Calculated properties

According to r²SCAN, Ca2Rh2Al in Immm, No. 71 has a closest Rh–Al contact distance of 2.47 Å and a closest Ca–Rh contact distance of 3.01 Å.
According to r2SCAN+rVV10, Na3PaNp2Te6 in C2/m, No. 12 has a net spin moment of 0.83 μ_B/atom.
According to r²SCAN, Mg2IrP in Amm2, No. 38 has an elastic stiffness C11 of 100 GPa, an elastic stiffness C12 of 67.5 GPa, an elastic stiffness C13 of 93.1 GPa, an elastic stiffness C22 of 128 GPa, an elastic stiffness C23 of 55.8 GPa and an elastic stiffness C33 of 167 GPa.
According to r²SCAN, Ca3CuAl4 in Pmmn has a wavelength of the dip in reflectivity of 440 nm and a reflectance at the dip of 49 %.
At the r²SCAN level, Mg5Ag4In4 in I4/m, No. 87 shows an ε2 at 0.5 eV excluding the intraband (Drude) term of 146, an ε2 at 0.75 eV excluding the intraband (Drude) term of 81, an ε2 at 1 eV excluding the intraband (Drude) term of 52, an ε2 at 1.25 eV excluding the intraband (Drude) term of 35, an ε2 at 1.5 eV excluding the intraband (Drude) term of 41 and an ε2 at 2 eV excluding the intraband (Drude) term of 17.
At the r²SCAN level, Ca5Zn2Sb in I4/mcm, No. 140 (remark: metallic, and in good metals electrons carry most of the heat) shows a ratio of bulk modulus to shear modulus of 2.17, a longitudinal elastic wave velocity (vl) of 4.09 km/s, a transverse elastic wave velocity vt of 2.18 km/s, an average sound velocity of 2.44 km/s, a characteristic Debye temperature Θ of 235 K and a κph,min of 0.49 W/m·K.
According to r2SCAN+rVV10, Sc4Te4Se in C2/m has a ratio of absorption cross-section to particle volume for a small sphere suspended in water at wavelengths of 400 to 700 nm of 13 μm²/μm³ and a ratio of absorption cross-section to particle volume for a small sphere suspended in water at wavelengths of 700 to 1350 nm of 9.5 μm²/μm³.
At the r²SCAN level, Rh7Pt in Fm-3m, No. 225 shows a shear modulus of 153 GPa, an elastic modulus of 389 GPa, a Poisson ratio of 0.27, a ρ_calc of 13.7 g/cc, a bulk modulus −V(∂P/∂V) of 282 GPa and a universal anisotropy index A^U of 0.25.
According to r2SCAN+rVV10 shifted to the HSE06 gap, CuI in P4/nmm, No. 129 has a static index of refraction (electronic only) of 2.32, a clamped-ion dielectric permittivity ε(∞) of 5.40, an optical constant n at 589 nm of 2.43, a Δn (long-wavelength limit) of 0.028, a Δn at 589 nm of 0.031 and a νd of 16. Experimentally, CuI (F-43m) has a refractive index of 2.346 (at 589.3 nm). Experimentally, CuI (zincblende, F-43m) has an electronic permittivity of 5.5.
At the r²SCAN level, Y2Pt7Ga12 in P-6, No. 174 shows a Fermi-level DOS including spin-orbit effects of 0.21 per eV per atom.
According to r2SCAN+rVV10, K2CeYTe4 in P2/m, No. 10 has an average K Bader charge of 0.79 e, an average Ce Bader charge of 1.71 e, an average Y Bader charge of 1.89 e and an average Te Bader charge of -1.30 e.
At the r²SCAN level, ScZnInSn in Pmmm, No. 47 shows a 450 nm reflectance of 59 %, a 550 nm reflectance of 67 %, a 633 nm reflectance of 69 % and a 650 nm reflectance of 69 %.